DFT results

1. PZr3(110) surface (space group I-4, #82): r2SCAN electron work function 3.2 eV
2. tetragonal Nb5Si3(101) on a hexagonal AlN(11-20) substrate: r2SCAN+rVV10 with HSE06 band edges (remark: this method failed a lab check: a barrier's change between two metals on one substrate) n-type Schottky barrier 2.66 eV, p-type Schottky barrier 2.99 eV
3. α-FeSi2 on AlP(001): r2SCAN with HSE06 band edges (remark: this method failed a lab check: a barrier's change between two contacts on one III–V crystal; this method failed a lab check: a barrier's change between two nitrides or other such compounds on Si or Ge) n-type Schottky barrier 0.731 eV, p-type Schottky barrier 1.53 eV
4. ErPt2(311) surface (space group Fd-3m, #227): r2SCAN surface energy σ 1.7 J/m^2
5. trigonal Ti2O(10-10)/orthorhombic P2O5(100) interface: r2SCAN+rVV10 shortest interatomic distance across the interface 1.93 angstrom, interface dipole Δ -1.14 eV
6. Fm-3m PbTe(100) on P63/m LaBr3(11-20): r2SCAN+rVV10 interfacial work of separation 0.181 J/m^2, shortest interatomic distance across the interface 3.57 angstrom, interface dipole Δ 0.157 eV
7. cubic Al(111) on a tetragonal ScPO4(110) substrate: r2SCAN+rVV10 with HSE06 band edges (remark: this method failed a lab check: a barrier's change between two metals on one substrate) n-type Schottky barrier 1.41 eV, p-type Schottky barrier 5.29 eV
8. I4/mcm TiSb2(101) on Fm-3m SrS(100): r2SCAN+rVV10 shortest interatomic distance across the interface 2.58 angstrom, interface dipole Δ 1.73 eV
9. cubic CdS(100)/cubic Si(100) interface: r2SCAN+rVV10 shortest interatomic distance across the interface 2.15 angstrom, interface dipole Δ 1.30 eV
10. cubic LiCl(100)/tetragonal Ba2ZrS4(001) interface: r2SCAN+rVV10 interfacial work of separation 0.403 J/m^2, shortest interatomic distance across the interface 2.44 angstrom, interface dipole Δ 0.580 eV
11. monolayer MgPSe3 stacked on monolayer ZrSSe: r2SCAN+rVV10 with HSE06 band edges conduction band step from ZrSSe to MgPSe3 1.35 eV
12. rhombohedral NiS(11-20)/trigonal MgCl2(0001) interface: r2SCAN+rVV10 shortest interatomic distance across the interface 3.28 angstrom, interface dipole Δ 0.112 eV
13. rhombohedral Sb(01-15)/tetragonal BaSrTi2O6(110) [perovskite (100)] interface: r2SCAN+rVV10 shortest interatomic distance across the interface 2.83 angstrom, interface dipole Δ -0.347 eV
14. Fm-3m RbF(100) on P21/c ZnAs2(100): r2SCAN+rVV10 interfacial work of separation 0.434 J/m^2, shortest interatomic distance across the interface 2.06 angstrom, interface dipole Δ -2.42 eV
15. BeFe3Mn2 (space group P6_3/mmc, #194): r2SCAN ρ 6.64 g/cm³, formation energy with respect to competing phases 136 meV/atom, energy of cohesion 3.97 eV per atom, DOS(EF) 0.75 per eV per atom
16. rock-salt indium(III) arsenide (space group Fm-3m, #225): r2SCAN volume 23 Å³ per atom; vs experiment: InAs (F-43m): volume = 27.79 Å³/atom (diffraction)